First-principles data

h-BN
functional: HSE06@PBE
calculated Eg: 4.82 eV
lab value: band gap = 6.4 eV (hexagonal, approximate)

Ga3PAs2 (I-4m2)
functional: HSE06
calculated Eg: 1.48 eV

cubic Ba2BiTaO6, (001) plane strained biaxially by +1.6%, remaining dimensions unchanged
functional: optB88-vdW
calculated Eg: 2.77 eV
lab value: Ba2BiTaO6 (R-3): band gap = 3.2 eV (film, 40 nm, optical absorption)

Li8PbO6 (R-3)
functional: PBE
calculated Eg: 2.40 eV

ScGaN2 (R-3m), on the lattice of ScInN2
functional: r2SCAN
calculated Eg: 1.87 eV

Y2Se2Te, atomically thin sheet
functional: PBEsol
calculated Eg: 0.98 eV

Ti2SSe3, sheet, on the lattice of Sn2SSe3
functional: PBEsol
calculated Eg: 0.67 eV

ordered MgSn0.5Si0.5O3 (R3), uniaxial strain ε = +3% along [0001]
functional: HSE06@PBE
calculated Eg: 5.31 eV

FeVSe2Te2, sheet, on the lattice of FeVS2Te2
functional: PBE
remark: doubtful
calculated Eg: 0.00 eV

RuMo2 (I4/mmm)
functional: PBEsol
calculated Eg: 0.00 eV

ZnS (P3m1)
functional: HSE06@PBE
calculated Eg: 3.17 eV
lab value: ZnS (F-43m): band gap = 3.7 eV (295 K, optical transmission)

Ba3Ga3Si2NbO14 (P321)
functional: HSE06@PBE
calculated Eg: 5.58 eV

AlBN2 (P-6m2)
functional: PBEsol0
calculated Eg: 4.22 eV

GaAl2AsSb2 (Pm), shear strain of +1.5% between the [010] and [100] directions
functional: PW91
calculated Eg: 0.33 eV

ordered Ta0.5Nb0.5AsO5 (Pm), fixed TaNbV2O10 cell
functional: vdW-DF-C09
calculated Eg: 0.00 eV

LaSbSc2O6 (R32), at 12 GPa
functional: r2SCAN
calculated Eg: 1.26 eV

β-quartz SiO2, (0001) plane strained biaxially by +2.4%, remaining dimensions unchanged
functional: PBE0@PBE
calculated Eg: 7.88 eV
lab value: unstrained SiO2 (quartz, P3121): band gap = 9.0 eV (approximate)

ordered W0.5Mo0.5Se0.5S0.5Te (P3m1)
functional: r²SCAN+rVV10
calculated Eg: 0.32 eV

Pb3ZrTi2O9 (Pmm2), biaxially strained by -1% in the (001) plane
functional: GLLB-SC
calculated Eg: 3.65 eV

zircon-type ThGeO4, uniaxial strain ε = -2% along [100]
functional: HSE06
calculated Eg: 5.71 eV

LaF3 (Pnma)
functional: HSE06@PBE
calculated Eg: 10.29 eV
lab value: LaF3 (P-3c1): band gap = 9.7 eV

ordered HfS0.5Se1.5 (P3m1), biaxially strained by -1% in the (0001) plane
functional: B3LYP
calculated Eg: 1.26 eV
lab value: unstrained HfS0.5Se1.5 (alloy, P-3m1): band gap = 1.35 eV (300 K, optical absorption edge)

NiO, atomically thin sheet
functional: LDA
calculated Eg: 0.00 eV

YGaAlN3 (Cm), uniaxial strain ε = +1.5% along [001]
functional: HSE06@PBE
calculated Eg: 3.84 eV

ordered Hf0.5Zr0.5Si2 (F222)
functional: optB86b-vdW
calculated Eg: 0.00 eV

Ga3AsSb2 (P3m1)
functional: r2SCAN
calculated Eg: 0.00 eV

ordered Sn0.25Si0.25Ge0.5O2 (P-1)
functional: PBE
calculated Eg: 1.47 eV

Sr2ZrTiO6 (I4/m)
functional: HSE06
calculated Eg: 4.11 eV

Sr2OCl2 (Cmmm), at 1.5 GPa
functional: HSE06@PBE
calculated Eg: 5.05 eV

K2MgZrO4 (F-43m)
functional: PBE
calculated Eg: 1.97 eV

ordered TiSTe0.5Se0.5 (P3m1)
functional: HSE06
calculated Eg: 0.00 eV

PrOCl (P4/nmm)
functional: PBE
calculated Eg: 0.00 eV